SrI2 (strontium iodide) (space group Pca21, #29); r²SCAN+rVV10; volume: 41.8 Å3/atom [experiment: SrI2 (Pbca): volume = 41.18 Å³/atom (diffraction)]
SrCa2Sb2 (space group P-3m1); an optimally tuned hybrid (PBE-based); tuned short-range Hartree–Fock exchange fraction: 34.6 %; mean-square spread of the Wannier orbital chosen for optimal tuning: 4.03 Å²
NaCaAs (space group P4/nmm, #129); DFT (r2SCAN); static ε_r: 16.6
NbP4 (space group C2/c, #15); a learned potential, at 300 K with vibrations, on a structure that the potential relaxed and DFT didn't; mean atomic volume at room temperature from a machine-learned force field with lattice vibrations: 17.18 Å3/atom
Li2TiTeO6 (space group R3, #146); r²SCAN+rVV10; highest Γ-point phonon frequency without LO–TO splitting: 824 1/cm; position of the strongest Raman peak between 120 and 400 cm⁻¹: 367 1/cm; differential Raman cross-section per unit volume of the most intense peak between 120 and 400 cm⁻¹: 245.6 10⁻⁹ per cm and steradian; differential Raman cross-section per unit volume summed over all non-LO lines between 120 and 400 cm⁻¹: 852.6 10⁻⁹ per cm and steradian; Raman area ratio A_peak/A_total (strongest peak within 120–400 cm⁻¹ over full spectrum): 16 %
LaPdBi2 (space group P4/nmm); DFT (r2SCAN); density: 9.96 g/cc; energy relative to competing phases: 25 meV/atom; E_coh: 3.95 eV atom⁻¹; total density of states (TDOS) at E_F: 0.67 per eV per atom
LaAlSi2 (space group P-3m1); DFT-PBEsol; room-temperature resistivity: 25.8 micro-ohm cm
Tl2FeGaS4 (space group C2, #5); r²SCAN+rVV10; conduction-band effective mass: 5.23 m_0
KSrAu2Sb2 (space group P-6m2, #187); DFT-PBEsol; resistivity of a square wire of width 8 nm at room temperature: 36.2 micro-ohm cm
BaZn2N2 (space group P-3m1, #164); DFT (r2SCAN); formation energy: -0.30 eV atom⁻¹
CsCl-type MgRh; DFT (r2SCAN); volume: 14.8 Å3/atom [experiment: volume = 14.88 Å³/atom (diffraction)]
BaAl2Te4 (space group I422, #97); r²SCAN, of the electrons alone, at long wavelengths; birefringence magnitude: 0.240; refractive index (RI): 2.499
LiSr2NCl2 (space group P-3m1, #164); DFT (r2SCAN); density: 3.49 g/cc; energy relative to competing phases: 9 meV/atom; E_coh: 3.89 eV atom⁻¹
B19 MoIr (space group Pmma); linear response in PBEsol; λ_e-ph: 0.46
FeTeSe (space group Pmn21); DFT (r2SCAN); electronic contribution to the dielectric constant: 19.02; min. optical phonon freq.: 125 1/cm; ω_max(Γ) with LO–TO splitting: 322 1/cm; largest principal refractive index: 4.61; ⟨Z*⟩(Fe): -4.33 e
vacancy-ordered double perovskite cesium zirconium chloride; DFT (r2SCAN); formation energy: -2.33 eV atom⁻¹ [experiment: formation enthalpy = -1992 kJ/mol (298 K)]
titanite (calcium titanium silicate) (space group C2/c, #15); a symmetry test for piezoelectricity; absolute c-axis piezoelectric strain coefficient d_33: 0.0 pC/N; maximum electromechanical coupling coefficient k_t²: 0.0 %; maximum longitudinal piezoelectric coefficient d_33: 0.0 pC/N; largest e_33 over all crystal orientations: 0.00 C/m²; maximum effective transverse piezoelectric coefficient e31,f: 0.00 C/m²; piezoelectric voltage coefficient g_33 along the direction of its maximum: 0 mV m/N
PtO2 (space group Pbcn); DFT (r2SCAN); formation energy: -0.60 eV atom⁻¹ [experiment: PtO2 (phase not stated): formation enthalpy = -133.3 kJ/mol, or -0.4605 eV/atom]
LiYRuRh3 (space group P63mc, #186); DFT (r2SCAN); magnetic moment: 0.17 μB/atom
CsCl-type thallium chloride; DFT (r2SCAN); effective hole mass m_h* along the direction of largest mass: 0.502 m_0; splitting between the top two valence bands at the VBM: 1.18 eV; average effective mass of the heavier carrier: 0.50 m_0; electron–hole mass asymmetry (larger mean mass divided by smaller): 1.93 [experiment: hole mass = 0.58 m_e (CsCl structure, along parallel, polaron mass, X point)]
KCaH3 (space group Pm-3m); r²SCAN+rVV10; volume: 17.4 Å3/atom
Lu2ZrO5 (space group I-4m2, #119); r²SCAN, of the electrons alone, at long wavelengths; refractive index (RI): 2.089; birefringence magnitude: 0.126
brannerite-type ZnV2O6 (space group C2/m); r²SCAN+rVV10; min. optical phonon freq.: 78 1/cm; ω_max(Γ) with LO–TO splitting: 975 1/cm; total width Δω of the hyperbolic spectral ranges: 672 1/cm
Pb4B5P5O24 (space group C2, #5); DFT (r2SCAN) (remark: without LO-TO splitting); ω_max(Γ): 1318 1/cm
LiSnSb (space group P4/nmm, #129); DFT (r2SCAN); density: 5.65 g/cc; E_coh: 2.74 eV atom⁻¹; total density of states (TDOS) at E_F: 0.036 per eV per atom
Zr2TiN3 (space group P-3m1, #164); DFT-PBEsol; logarithmic average phonon frequency ω_log: 32.0 meV; intrinsic London penetration depth: 35 nm; clean-limit coherence length: 79 nm; relative spread of the superconducting gap Δ_k across the Fermi surface: 38 %; λ⟨ω²⟩: 1093 meV²
CsAg3S2 (space group P-3m1, #164); r²SCAN+rVV10; formation energy: -0.49 eV atom⁻¹
KNbO2F2 (space group Cmc21); r²SCAN+rVV10; formation energy: -3.15 eV atom⁻¹
NaCoO2 (sodium cobalt oxide) (space group P63/mmc, #194), temperature: 300; Boltzmann equation in PET-MAD, on a structure that the potential relaxed and DFT didn't; mean lattice thermal conductivity κ_L at room temperature (BTE, machine learning potential): 31.38 W/m·K; average isotopically pure lattice thermal conductivity at room temperature (BTE, machine-learning potential): 31.41 W/m·K; 4ph share of the total scattering rate of heat-carrying phonons at room temperature (phonon BTE with an ML potential): 6 %; phonon mean free path at which the normalized cumulative κ_L reaches 0.5 (BTE with an MLFF, T = 300 K): 24.3 nm [experiment: NaCoO2 (R-3m): thermal conductivity = 37 W/(m K) (in the basal plane, 300 K)]
TlSbO3 (space group P-31c, #163), start: r²SCAN; G₀W₀@r²SCAN; smallest direct quasiparticle gap from G0W0 on top of r2SCAN: 4.17 eV; lowest direct bandgap relative to the fundamental bandgap (one-shot GW from r2SCAN): 0.00 eV
HfSiSe (hafnium silicon selenide) (space group P4/nmm, #129); PBEsol, harmonic; PBEsol frequency of the lowest zone-center optical mode (imaginary given as negative): 96 1/cm; GGA-PBEsol frequency of the top Gamma-point phonon excluding the LO shift: 334 1/cm; lowest phonon frequency at cell-doubling q-points (PBEsol, negative if imaginary): 58 1/cm; PBEsol frequency of the most unstable phonon mode (negative, or 0 if no mode is unstable): 0 1/cm; PBEsol highest phonon frequency ω_max: 392 1/cm; centroid of the PBEsol phonon density of states: 205 1/cm
CsNa2PS4 (space group I-42m); DFT (r2SCAN); density: 2.57 g/cc; energy relative to competing phases: 17 meV/atom; E_coh: 3.35 eV atom⁻¹